DFT results

r2SCAN+D4 gives PtC8S4F12 [P21/c] a formation energy of -1.1 eV atom⁻¹.
DFT (r2SCAN) predicts that Fe4Al3Si [I4/mmm] has a formation energy of -0.2 eV atom⁻¹.
r2SCAN+U predicts that Cu(IO3)2 (copper(II) iodate) [P2_1] has a formation energy of -0.5 eV atom⁻¹. Measurements on Cu(IO3)2 (phase not stated) find a formation enthalpy of -388 kJ/mol (298.15 K).
DFT (r2SCAN) predicts that SrZn [Pnma] has a formation energy of -0.2 eV atom⁻¹.
r2SCAN+U gives zircon gadolinium vanadate a formation energy of -3.2 eV atom⁻¹.
DFT (r2SCAN) gives SrZnGe2 [Cmcm] a formation energy of -0.5 eV atom⁻¹.
DFT (r2SCAN) gives MnGa [R-3m] a formation energy of -0.2 eV atom⁻¹.
DFT (r2SCAN) gives Co2WAl [Fm-3m] a formation energy of -0.2 eV atom⁻¹.
r2SCAN+rVV10 gives KInSe2 [I-42d] a formation energy of -1.1 eV atom⁻¹.
DFT (r2SCAN) gives TaNiPt2 [I4/mmm] a formation energy of -0.7 eV atom⁻¹.
r2SCAN+U predicts that Sr2CoRuO6 [C2/m] has a formation energy of -2.1 eV atom⁻¹.
HSE06+D3 predicts that wurtzite zinc telluride [P6_3mc] has a formation energy of -0.5 eV atom⁻¹. In the lab, ZnTe (F-43m) shows a formation enthalpy of -119 kJ/mol (at 298 K).
r2SCAN+rVV10 predicts that AgMgGaSe3 [C2221] has a formation energy of -0.8 eV atom⁻¹.
r2SCAN+rVV10 gives Zr5Se8 [Cm] a formation energy of -1.5 eV atom⁻¹.
r2SCAN+U predicts that hematite (iron(III) oxide) has a formation energy of -1.7 eV atom⁻¹. When Fe2O3 (R-3c) is measured, the formation enthalpy is -824.2 kJ/mol (α, 298 K).
DFT (r2SCAN) gives cubic strontium nickelate a formation energy of -1.7 eV atom⁻¹.
DFT (r2SCAN) gives Cu3Si (tricopper silicide) [P6_3/mmc] a formation energy of -0.1 eV atom⁻¹. Experimentally, Cu3Si (phase not stated) has a formation enthalpy of -13.6 kJ/mol, or -0.0352 eV/atom.
r2SCAN+rVV10 gives Hg3Se2F2 [I2_13] a formation energy of -0.9 eV atom⁻¹.
r2SCAN+U gives CrV3O6 [P1] a formation energy of -2.5 eV atom⁻¹.
revTPSS gives TiV3 [P4/nmm] a formation energy of 0.0 eV atom⁻¹.
DFT (r2SCAN) gives SmRhSn [P-62m] a formation energy of -0.9 eV atom⁻¹.
r2SCAN+rVV10 predicts that In8Bi7Sb [F-43m] has a formation energy of -0.1 eV atom⁻¹.
DFT (r2SCAN) gives FeAlO3 [R3c] a formation energy of -2.5 eV atom⁻¹.
DFT (r2SCAN) predicts that Co2Sc2O3S2 [Imm2] has a formation energy of -2.1 eV atom⁻¹.